Simulation summary

According to WC, InSnBi in P-43m (remark: doubtful) has a density of electronic states g(E) within roughly 0.4 eV on either side of the Fermi level of 0.569 states/eV per atom.
According to B1WC, HgN3 in P21/c has a calculated direct band gap of 3.667 eV.
According to DFT-PBEsol, CdHgSSe in P3m1 has a lowest Γ-point phonon frequency excluding acoustic modes (imaginary reported as negative) of 28.65 cm-1.
According to HSE06+D3(BJ), O (oxygen) in P41212 (under 2 GPa) has a calculated E_g of 3.2 eV.
According to MACE-MPA-0 (machine-learned potential), Ag2TlO4 in I41/a has a G_Hill of 29.72 GPa, a VRH Young's modulus of 80.86 GPa, an elastic stiffness coefficient c11 of 160.4 GPa, an elastic stiffness coefficient c12 of 85.20 GPa, an elastic stiffness coefficient c13 of 65.95 GPa and an elastic stiffness coefficient c33 of 125.9 GPa.
According to DFT-HSE06, Y2C3N6 in C2/m (remark: doubtful) has a hole conductivity effective mass (directional harmonic mean) of 1.538 m_e.
According to DFT-PBEsol, Ti3Al3CN5 in P3m1 has an average volume per atom of 9 A^3/atom.
At the MACE-MPA-0 (machine-learned potential) level, CaAu2Sn7 in I4/mmm shows a formation energy of -0.2 eV per atom.
According to DFT-HSE06, CaAl2P2 in P63/mmc has a calculated direct band gap of 2.521 eV.
According to DFT-r2SCAN, MgSiN2 (magnesium silicon nitride) in Cm (lattice fixed to that of MgGeN2) has a mean NN distance of 1.844 Å and a mean bond length between the Si site and its 4 nearest neighbours of 1.826 Å.
At the EV93 level, Re5Fe in Cmmm shows a net spin moment of 0.3 Bohr magnetons per atom.
At the DFT-r2SCAN level, Zn2InAl3O8 in Cm shows an electron effective mass of 0.32 m_e.
At the DFT-PBEsol level, Zr2CrWTa4C8 in P-1 ((001) biaxial strain, ε_∥ = +3%, ε_⊥ = 0) shows a net spin moment of 0.1 Bohr magnetons per atom.
According to DFT-PBEsol, MgIrLi2 in P4/mmm (remark: without LO-TO splitting) has an ω_max(Γ) of 452 cm-1.
According to HSE06+D3, Ge3As2Sb in C2/m (+3% biaxial strain in the (001) plane) has a cell parameter a of 16.83 Å, a cell length b of 4.004 Å, a c-axis length of 9.945 Å, a D_calc of 5.033 g cm⁻³, a mean NN distance of 2.484 Å and a shortest Ge–neighbor distance in the first coordination shell of 2.436 Å.
Measurements on NaLiZnS2 (alloy, P-3m1) find a band gap of 3.41 eV (UV-Vis transmission). At the AM05 level, NaLiZnS2 in P3m1 shows a calculated E_g of 1.9 eV.
According to DFT-r2SCAN, Ag4Cu3 in I4/mmm has a density of electronic states g(E) within roughly 0.2 eV on either side of the Fermi level of 0.279 states/eV per atom.
At the rev-vdW-DF2 level, HBr in Fm-3m shows a density of electronic states g(E) within roughly 0.2 eV on either side of the Fermi level of 0.443 states/eV per atom, a ⟨v_F⟩ of 3.766 10⁵ m/s and a total energy with respect to the Cmc21 structure of 1017 meV atom⁻¹.
At the BEEF-vdW level, YHf2Al4 in I4/mmm ((001) biaxial strain, ε_∥ = +1.6%, ε_⊥ = 0) (remark: doubtful: the average over energy may be far from the value at the Fermi level itself, and can even change the other way) shows a density of electronic states g(E) within roughly 0.2 eV on either side of the Fermi level of 0.804 states/eV per atom.
According to DFT-r2SCAN, Nb2W5 in R-3m (+1% biaxial strain in the (11-20) plane) has a c-axis length of 19.67 Å, a D_calc of 15.76 g cm⁻³, a mean NN distance of 2.745 Å, a shortest Nb–neighbor distance in the first coordination shell of 2.766 Å, a maximum distance from Nb to its first-shell neighbors of 2.858 Å and an ε_⊥ (normal to the (11-20) plane) of -0.904 %.
According to rVV10, CH4N2O in Pnma (under 4 GPa) (remark: doubtful: two programs disagree under rVV10) has a calculated direct band gap of 4.841 eV.
At the SevenNet-0 (machine-learned potential) level, Zr4Ru2NiGa in R-3m shows a lowest Γ-point phonon frequency excluding acoustic modes (imaginary reported as negative) of 33.27 cm-1.
According to DFT-HSE06, HfNb2MoC4 in C2/m (+1.5% [001] uniaxial strain, lateral dimensions fixed) has a calculated E_g of 0.0 eV.
At the DFT-r2SCAN level, TiNiGe4 in F222 shows a formation energy of 0.0 eV per atom.
At the DFT-r2SCAN level, Pd2Al in Pnma shows a density of electronic states g(E) within roughly 0.4 eV on either side of the Fermi level of 0.362 states/eV per atom.
At the PET-MAD-S 1.6 (machine-learned potential) level, arsenopyrite-type rhodium diantimonide (-2.4% uniaxial deformation along [100]) shows a strain energy per atom of 5.994 meV atom⁻¹ and a uniaxial stress (tension positive) of -3.517 GPa.
At the DFT-PBEsol level, Sn2GePb in I-42d shows a formation energy of 0.1 eV per atom.
At the DFT-r2SCAN level, MnCuZn6 in P4/mmm ((001)-plane biaxial strain: +2%) shows a density of electronic states g(E) within roughly 0.2 eV on either side of the Fermi level of 0.252 states/eV per atom, an electron spin polarization in an energy window around E_F of -18.98 % and a largest atomic spin magnetic moment of 3.725 Bohr magnetons.
According to PET-OMat-S (machine-learned potential), HfSi3C4 in Amm2 (Imm2-ordered, unlike-pair fraction 42%) has an energy relative to the Amm2 ordering of -0.793 meV atom⁻¹.
At the Vashishta (force field) level, WZ indium phosphide (strained +2.25% in shear between [0001] and [1-100]) shows a strain energy per atom of 1.170 meV atom⁻¹ and a σ_shear of 0.616 GPa.
According to PET-MAD-S 1.6 (machine-learned potential), Mg2BeCd3Te6 in P3m1 ((0001)-plane biaxial strain: -1.5%) has a strain energy per atom of 3.212 meV atom⁻¹ and a mean in-plane stress (negative in compression) of -1.069 GPa.
At the DFT-r2SCAN level, CdLaAu2Zn2 in P-3m1 (+2.25% [11-20] uniaxial strain, lateral dimensions fixed) shows a mean NN distance of 2.779 Å, a shortest La–neighbor distance in the first coordination shell of 3.256 Å and a maximum distance from La to its first-shell neighbors of 3.538 Å.